Calculated properties

PBE+D3(BJ) run on In3SSe2 (Cm, No. 8), -1% (100) biaxial strain finished: calculated band gap = 0.5 eV
vdW-DF-C09 run on LaLuMgO4 (I4mm, No. 107) (remark: doubtful: it includes the strain energy of another functional's geometry) finished: formation energy = -3.5 eV per atom
PBEsol run on CN5Nb2Zr4 (Pm, No. 6), +1% (100) biaxial strain finished: calculated band gap = 0.0 eV
PBE run on L12 Pt3Fe (Pm-3m) (remark: not the ground state; doubtful) finished: bulk modulus = 225 GPa
PBEsol run on Ga5N2P3 (Imm2, No. 44) finished: formation energy = -0.3 eV per atom
PBEsol run on calcite-type BInO3, -1.5% (10-10) biaxial strain finished: electron effective mass = 0.44 electron masses
PBEsol run on S2Ta, two-dimensional (2D) nanosheet, in the unit cell of HfS2 finished: mean distance to the nearest neighbour = 2.514 Å, height between the outermost atoms = 2.827 Å, mean distance from the Ta site to its 6 nearest neighbours = 2.514 Å
GW (G0W0 from PBE) run on TiO2-II (Pbcn) finished: calculated band gap = 4.1 eV; vs measured: TiO2 (Pbcn): optical gap = 3.18 eV (nanostructure, roughly, taken as an indirect gap, at an unstated temperature, by EELS and diffuse reflectance, on a nanocrystalline powder)
r2SCAN run on BrCsGeI2 (P4/mmm, No. 123) finished: calculated smallest direct gap = 0.588 eV
PET-OMat-S (machine-learned potential) run on Cd3Ni3Te4 (Pm, No. 6) (remark: without LO-TO splitting) finished: highest zone-center phonon = 230 cm⁻¹
PBE run on Fe2LiO4Sc (P4/mmm, No. 123), at 6 GPa finished: change in volume = -5.100 %
MACE-MPA-0 (machine-learned potential) run on O8Si3Zr (C2/m, No. 12) finished: formation energy = -2.8 eV per atom
r²SCAN+D3(BJ) run on Ag2AuIn (P3m1, No. 156), +2.4% (11-20) biaxial strain finished: density of states at the Fermi level = 0.266 states/eV per atom
Stillinger-Weber (force field) run on Cd6S2Se3Te (P3m1, No. 156) finished: elastic constant C44 = 28.73 GPa, Poisson's ratio (Hill average) = 0.259, longitudinal speed of sound in a polycrystal = 4.124 km/s, transverse speed of sound in a polycrystal = 2.353 km/s, elastic Debye temperature = 257.4 K
r2SCAN run on HfO8Si2Sn (Imm2, No. 44), under biaxial strain of +1.6% in the (001) plane, other dimensions fixed (remark: doubtful) finished: energy relative to the unstrained cell = 6.539 meV/atom
r2SCAN run on L10 IrNb finished: density of states within about 0.2 eV of the Fermi level = 0.768 states/eV per atom, mean Fermi velocity = 6.462 10⁵ m/s
PBE+D3 run on Ga3In3K2 (R3m, No. 160) (remark: doubtful) finished: density of states within about 0.2 eV of the Fermi level = 0.263 states/eV per atom
SevenNet-l3i5 (machine-learned potential) run on RbNiCl3 (P63/mmc), -2.25% biaxial strain in the (0001) plane (remark: without LO-TO splitting) finished: highest zone-center phonon = 284 cm⁻¹
PET-OMAD-S (machine-learned potential) run on 21R-CSi (R3m, No. 160), [0001], [1-100] shear strain component = +6.75% finished: energy relative to the unstrained cell = 22.65 meV/atom, shear stress = 10.35 GPa
SCAN run on C2Co3Ni (Pm, No. 6), +1.2% (001) biaxial strain finished: density of states within about 0.2 eV of the Fermi level = 0.567 states/eV per atom
PBEsol run on PbSe, sheet, -1% uniaxial strain in its plane, at right angles to a shortest lattice vector finished: mean distance to the nearest neighbour = 2.797 Å, height between the outermost atoms = 2.853 Å, shortest distance from Se to its first shell of neighbours = 2.797 Å, longest distance from Se to its first shell of neighbours = 3.053 Å, transverse strain in the plane = 0.599 %
PET-OMat-S (machine-learned potential) run on OZn (P42/mnm, No. 136) (remark: without LO-TO splitting) finished: highest zone-center phonon = 553 cm⁻¹; vs measured: OZn (P63mc): highest zone-centre phonon = 552 cm⁻¹ (the silent B1 mode, at 10 K, by inelastic neutron scattering, on a single crystal)
PBEsol run on Co2FePt (Pmmm, No. 47) finished: lattice constant a = 2.617 Å, lattice constant b = 3.511 Å, lattice constant c = 5.202 Å, density = 12.81 g/cm³, mean distance to the nearest neighbour = 2.473 Å
PBEsol run on AlAs2Ga3P2 (P3m1, No. 156) finished: formation energy = -0.4 eV per atom